DFT results

Q: What does HSE06+D3 give for MoCl6 [P-31m] (at 1 GPa)?
A: The m_e* is 1.06 mₑ.

Task: estimate the r2SCAN result for Zr4GaSiC2 [P-6m2] (-1.2% biaxial strain in the (10-10) plane).
Answer: cell volume per atom 16.3 Å³/atom

Q: What does HSE06 give for Sc2CrCo3 [R-3m]?
A: The calculated band gap E_g is 0.00 eV.

Task: estimate the HSE06 result for Cs2TeCl4Br2 [I4/mmm].
Answer: formation enthalpy -1.32 eV per atom

Task: estimate the rSCAN result for W3MoGe2Si6 [Pm] (+1% uniaxial strain along [010]).
Answer: mean density of states in a window of roughly ±0.4 eV centred on E_F 0.125 states/eV per atom

Q: What does PBEsol give for Mg2Cd2S3Se [R3m]?
A: The calculated min. direct gap is 1.598 eV.

Task: estimate the PBEsol result for KPrS2 [R-3m].
Answer: cell volume per atom 26.7 Å³/atom
In experiments on it, the volume is 27.77 Å³/atom (302 K, diffraction).

Q: What does r2SCAN give for Cd4Te3Se [P-43m] (+1.6% biaxial strain in the (001) plane, other dimensions held) (remark: doubtful)?
A: The strain energy per atom is 4.045 meV/atom.

Q: What does PBEsol give for PbZnOTe [P63mc]?
A: The wavenumber of the lowest-lying optical phonon at the Brillouin zone centre (negative if imaginary) is 31.98 cm-1, the ε_∞ (isotropic average) is 10.45 and the isotropically averaged refractive index n(λ → ∞) is 3.232.

Task: estimate the r2SCAN+D3(BJ) result for BaCaMg4Bi4 [Cmme].
Answer: harmonic mean of the directional hole effective masses 0.265 mₑ

Task: estimate the BEEF-vdW result for VCrPt6 [P4/mmm] (-0.75% biaxial strain in the (001) plane).
Answer: cell volume per atom 15.1 Å³/atom

Q: What does HSE06 give for LuCrRh6 [P4/mmm]?
A: The formation enthalpy is -0.25 eV per atom.

Task: estimate the HSE12s result for plutonium(III) oxysulfide (Pu2O2S) [P-3m1].
Answer: calculated band gap E_g 1.42 eV

Q: What does r2SCAN give for Li2UF8 [I4/mmm]?
A: The calculated min. direct gap is 3.071 eV.

Q: What does PET-OMat-S (machine-learned potential) give for cadmium selenide (CdSe) [P42/mnm] (+4.5% biaxial strain in the (100) plane)?
A: The cell volume per atom is 32.2 Å³/atom.
Experimentally, unstrained CdSe (P63mc) has a volume of 28.05 Å³/atom (diffraction).

Task: estimate the MS-B86bl result for NiFe [R-3m].
Answer: total magnetic moment per atom 1.71 μ_B/atom
Experimentally, Fe0.5Ni0.5 (alloy, Fm-3m) has a saturation moment per atom of 1.56 μB (single crystal, 300 K, disordered, volume magnetization).

Task: estimate the HSE06 result for Mg2SnSe4 [I-42m].
Answer: calculated band gap E_g 2.78 eV

Q: What does PBEsol give for MgCdSSe [R3m]?
A: The harmonic mean of the directional hole effective masses is 0.395 mₑ.

Q: What does PET-MAD-S 1.6 (machine-learned potential) give for ScAlGe [Cmcm]?
A: The cell volume per atom is 17.9 Å³/atom.

Q: What does PBEsol give for CoNi7Si2Ge2 [Pm]?
A: The mean density of states in a window of roughly ±0.4 eV centred on E_F is 0.467 states/eV per atom.

Q: What does HSE06@PBE give for In2Ga2GeO8 [C2/m] (-2% biaxial strain in the (001) plane)?
A: The calculated min. direct gap is 3.506 eV.

Task: estimate the r2SCAN result for AgSn2Sb [R-3m].
Answer: lattice parameter a 4.247 Å, lattice parameter c 20.11 Å, density ρ 7.407 g/cm³ and average nearest-neighbor distance 2.931 Å

Q: What does PBEsol give for Al3VO7 [R3m]?
A: The cell volume per atom is 11.0 Å³/atom.

Q: What does HSE06 give for CuIn3Sb2S2 [P-4m2] (remark: doubtful: it includes the strain energy of another functional's geometry)?
A: The formation enthalpy is -0.33 eV per atom.

Q: What does r2SCAN give for orthorhombic inverse perovskite Sr3SiO (+2.25% shear strain between [100] and [010])?
A: The average nearest-neighbor distance is 2.683 Å, the shortest Si nearest-neighbour distance is 3.185 Å and the distance from silicon to the furthest atom in its first coordination sphere is 3.587 Å.

Task: estimate the r2SCAN+rVV10 result for Ti2S3Se [P3m1].
Answer: mean density of states in a window of roughly ±0.2 eV centred on E_F 0.388 states/eV per atom

Q: What does r2SCAN give for V7Co [Pm-3]?
A: The mean density of states in a window of roughly ±0.2 eV centred on E_F is 1.116 states/eV per atom.

Task: estimate the PBEsol result for Mn6ZnSn [P-6m2] (remark: not the ground state).
Answer: mean density of states in a window of roughly ±0.2 eV centred on E_F 1.554 states/eV per atom, spin polarization near the Fermi level 50.41 % and highest spin magnetic moment among all atomic sites 1.303 μ_B

Task: estimate the r2SCAN result for Ba2TbSbO6 [Fm-3m].
Answer: cell volume per atom 15.2 Å³/atom
Experiment gives it a volume of 15.09 Å³/atom (diffraction).

Task: estimate the HSE06 result for FrCrF6 [R-3m] (spins ferromagnetic).
Answer: total magnetic moment per atom 0.12 μ_B/atom

Q: What does HSE06 give for Ba2CdSeO6 [Fm-3m]?
A: The B_0 is 128 GPa.

Q: What does LDA give for aluminum diboride (AlB2) [P6/mmm]?
A: The mean density of states in a window of roughly ±0.2 eV centred on E_F is 0.121 states/eV per atom.